- Au$_{3}$Sr$_{2}$Si (R$\bar{3}$m): DFT-PBEsol lowest optical phonon at the zone centre (negative if imaginary) 39.49 cm⁻¹
- ZrGa2 (P6/mmm), +4.5% shear strain between [0001] and [11-20]: SOGGA lowest optical phonon at the zone centre (negative if imaginary) 42.44 cm⁻¹
- MoZrN$_{2}$ (Pmmn): PET-MAD-S 1.6 (machine-learned potential) lowest optical phonon at the zone centre (negative if imaginary) -142.4 cm⁻¹
- AuAgIn2 (Pm): DFT-PBEsol (remark: doubtful: it relaxed to a cell whose proportions differ from the given one's by over 8%) lowest optical phonon at the zone centre (negative if imaginary) 47.29 cm⁻¹
- Co$_{9}$TiTa$_{2}$ (P$\bar{3}$m1): DFT-r2SCAN lowest optical phonon at the zone centre (negative if imaginary) 107.7 cm⁻¹
- Zn$_{2}$Hg$_{2}$BeTe$_{5}$ (R3m): DFT-PBEsol lowest optical phonon at the zone centre (negative if imaginary) 17.10 cm⁻¹
- YZr2N3 (I4/mmm): PET-MAD-S 1.6 (machine-learned potential) lowest optical phonon at the zone centre (negative if imaginary) 163.2 cm⁻¹
- MnGaSi (I4/mmm), +2% biaxial strain in the (001) plane, other dimensions held: DFT-r2SCAN lowest optical phonon at the zone centre (negative if imaginary) 87.18 cm⁻¹
- La$_{4}$Ba$_{3}$O$_{9}$ (R3): DFT-PBEsol lowest optical phonon at the zone centre (negative if imaginary) 45.60 cm⁻¹, mean electronic relative permittivity 4.342, long-wavelength refractive index (mean over directions) 2.084, birefringence (extraordinary less ordinary index) -0.016
- MoTi$_{3}$ (Cmmm): PET-OMAD-S (machine-learned potential) lowest optical phonon at the zone centre (negative if imaginary) 65.97 cm⁻¹
- PdSc$_{3}$N (I4/mcm): MACE-MPA-0 (machine-learned potential) lowest optical phonon at the zone centre (negative if imaginary) -62.31 cm⁻¹
- MgPtV$_{6}$ (Pm$\bar{3}$): DFT-PBEsol lowest optical phonon at the zone centre (negative if imaginary) 130.8 cm⁻¹
- orthorhombic silver aluminate: MACE-MPA-0 (machine-learned potential) lowest optical phonon at the zone centre (negative if imaginary) 38.94 cm⁻¹
- niobium monoxide (Pm$\bar{3}$m), biaxially strained by +1% in the (110) plane: DFT-r2SCAN lowest optical phonon at the zone centre (negative if imaginary) 117.3 cm⁻¹
- KIrSe2 (R3m): DFT-HSE06 lowest optical phonon at the zone centre (negative if imaginary) 95.36 cm⁻¹
- Rb4PbP2 (R-3m): MACE-MPA-0 (machine-learned potential) lowest optical phonon at the zone centre (negative if imaginary) -67.91 cm⁻¹
- AuNi$_{5}$ (P4/mmm): DFT-r2SCAN lowest optical phonon at the zone centre (negative if imaginary) 74.40 cm⁻¹
- ZnCd$_{2}$Mg$_{2}$Te$_{5}$ (R3m), +3.38% [0001]/[1$\bar{1}$00] shear strain: DFT-PBEsol lowest optical phonon at the zone centre (negative if imaginary) 19.38 cm⁻¹
- 2H-tungsten diselenide, external pressure of 0.5 GPa: rev-vdW-DF2 lowest optical phonon at the zone centre (negative if imaginary) 23.92 cm⁻¹, mean lattice thermal conductivity at 300 K 35.34 W/(m K), lattice thermal conductivity across the c axis at 300 K 51.31 W/(m K), lattice thermal conductivity along the c axis at 300 K 3.387 W/(m K), mean lattice thermal conductivity at 300 K with a single isotope of each element 37.95 W/(m K) [observed: WSe2 (P63/mmc) at ambient pressure: thermal conductivity 40 W/(m K) (in the basal plane, 295 K, time-domain thermoreflectance), thermal conductivity 2.45 W/(m K) (along c, 295 K, time-domain thermoreflectance)]
- MgCdZn3S5 (R3m), -2% biaxial strain in the (0001) plane: DFT-r2SCAN lowest optical phonon at the zone centre (negative if imaginary) 32.77 cm⁻¹, mean electronic relative permittivity 5.096, long-wavelength refractive index (mean over directions) 2.257, birefringence (extraordinary less ordinary index) 0.024
- Ta2NbMo5 (C2/m): DFT-PBEsol lowest optical phonon at the zone centre (negative if imaginary) 137.0 cm⁻¹, electron-phonon coupling constant λ 0.268, electrons' mean free path at 300 K 17.14 nm
- InZrHf (P4/nmm), biaxially strained by -2.4% in the (110) plane: PET-OMat-S (machine-learned potential) lowest optical phonon at the zone centre (negative if imaginary) 61.13 cm⁻¹
- In2Ga3As5 (I-4m2): DFT-r2SCAN lowest optical phonon at the zone centre (negative if imaginary) 48.34 cm⁻¹, mean lattice thermal conductivity at 300 K 17.96 W/(m K), lattice thermal conductivity across the c axis at 300 K 20.42 W/(m K), mean lattice thermal conductivity at 300 K with a single isotope of each element 18.09 W/(m K)
- VPd2Ag (P4/mmm): PET-OMat-S (machine-learned potential) lowest optical phonon at the zone centre (negative if imaginary) 90.87 cm⁻¹